DFT results

At the r2SCAN+rVV10, from the Fermi surface level, InLi₃Ge (#160) shows a mean plasma frequency of 2.92 eV.
At the r2SCAN+rVV10 level, HgPm₄S₂ (#194) shows a shear modulus of 25 GPa and a Young's modulus of 67 GPa.
According to DFT-r2SCAN, Rh₂DySi₂ (#129) has a depth of absorption at 30.4 nm by TDDFT of 14.3 nm, a depth of absorption at 58.4 nm by TDDFT of 13.6 nm, a reflectance at 30.4 nm by TDDFT of 1.82 % and a reflectance at 58.4 nm by TDDFT of 10.6 %.
According to r2SCAN+rVV10, β-CdP₂ has a lattice thermal conductivity along a at 300 K by the Boltzmann equation in r2SCAN of 8.43 W/(m K), a lattice thermal conductivity along b at 300 K by the Boltzmann equation in r2SCAN of 8.43 W/(m K), a lattice thermal conductivity along c at 300 K by the Boltzmann equation in r2SCAN of 7.22 W/(m K), a free path beyond which half of the heat is carried at 300 K by the Boltzmann equation in r2SCAN of 294.4 nm, a mean lattice thermal conductivity with one isotope of each element at 300 K by the Boltzmann equation in r2SCAN of 8.19 W/(m K) and a share of the heat-carrying phonons' scattering that is by four-phonon collisions at 300 K by the Boltzmann equation in r2SCAN of 8.0 %. Measurements on CdP2 (P43212) find a thermal conductivity of 15 W/(m K) (single crystal, 300 K).
At the DFT-r2SCAN level, La₅Si₃O (#140) shows a net moment of 0.1 μB/atom.
At the DFT-r2SCAN level, the (10-14) surface of KZn2(BO3)Cl2 (R32) shows a surface energy of 0.4 J/m2.
According to DFT-r2SCAN, the (01-12) surface of delafossite AgAlO2 (R-3m) has an ionization energy of 5.3 eV.
At the DD-r2SCANH with spin-orbit coupling level, Al₂BaSi₂O₈ (#147) shows an excess of the least direct gap over the band gap by DD-r2SCANH of 0.19 eV.